{"formula": "CrCl3", "sg": "C2/m", "lab value": "a = 5.967, b = 10.332, c = 6.131 Å (single crystal, 293 K, single-crystal X-ray diffraction, on the paper's own axes)", "xc": "r²SCAN+D3", "remark": "D3 may have made this false", "unit-cell parameter a [Å]": 5.965, "b [Å]": 10.326, "length of lattice vector c [Å]": 6.090, "beta [°]": 108.51}
{"formula": "c-trizirconium tetranitride", "sg": "I-43d", "xc": "revTPSS", "formation energy [eV per atom]": -1.63}
{"formula": "NaCl-type tin monotelluride", "lab value": "zone-centre LO phonon = 17 meV, or 137 cm⁻¹ (rock salt, 300 K)", "xc": "BLYP", "highest Γ phonon frequency (with NAC) [cm-1]": 97.7, "ν_LO(Γ) [cm-1]": 97.7}
{"formula": "spinel CdFe2O4", "sg": "Fd-3m", "lab value": "a = 8.69 Å (cF56)", "xc": "DFT (r2SCAN)", "unit-cell parameter a [Å]": 8.706}
{"formula": "Lu5Sn3", "sg": "P6_3/mcm", "xc": "HSE06+D3", "average volume per atom [Å³ per atom]": 25.2}
{"formula": "rock-salt rubidium bromide", "lab value": "C44 = 3.8 GPa (cubic, single crystal, 300 K)", "xc": "r²SCAN+rVV10", "elastic tensor component C33 [GPa]": 40.4, "elastic tensor component C44 [GPa]": 3.6, "elastic tensor component C66 [GPa]": 3.6}
{"formula": "BiMg2VO6", "sg": "Pnma", "xc": "HSEsol", "high-frequency dielectric constant": 3.64}
{"formula": "Ba9SrTi10O30", "sg": "P4", "case": "on the r2SCAN+D4 structure", "xc": "DFT (r2SCAN)", "remark": "of the electrons alone, at long wavelengths", "refractive index": 2.35, "n_max − n_min": 0.135}
{"formula": "rutile cobalt difluoride", "lab value": "ordered moment = 2.57 μB (for Co, at a low temperature)", "xc": "r²SCAN-L", "spin moment at the Co site [μ_B]": 2.58}
{"formula": "Bi2CdS4", "sg": "C2/m", "xc": "HSEsol", "computed direct gap E_g^dir [eV]": 2.16}
{"formula": "Cs2ZnGe3Se8", "sg": "P2_12_12_1", "lab value": "a = 7.576, b = 12.619, c = 17.654 Å (293 K, diffraction, on the paper's own axes)", "xc": "BLYP", "remark": "it relaxed far from the starting structure", "unit-cell parameter a [Å]": 7.905, "b [Å]": 14.735, "length of lattice vector c [Å]": 18.527}
{"formula": "YLF (lithium yttrium fluoride)", "xc": "RPBE", "remark": "the highest of several in any direction", "ν_LO(Γ) [cm-1]": 526}
{"formula": "rock-salt calcium sulphide", "lab value": "zone-centre TO phonon = 229 cm⁻¹", "xc": "optB88-vdW", "long-wavelength transverse optical (TO) phonon frequency [cm-1]": 229}
{"formula": "PrScO3", "sg": "Pnma", "case": "on the r2SCAN structure", "lab value": "band gap = 4.74 eV", "xc": "B3LYP", "remark": "4f levels left out", "computed band gap E_g [eV]": 6.36}
{"formula": "monazite neodymium orthophosphate", "lab value": "volume = 12.14 Å³/atom (diffraction)", "xc": "hybrid DFT (HSE06)", "average volume per atom [Å³ per atom]": 12.3}
{"formula": "Ba2ZnSi2O7", "sg": "C2/c", "xc": "PBE+D3", "remark": "of the electrons alone, at long wavelengths", "refractive index": 1.78, "n_max − n_min": 0.0279}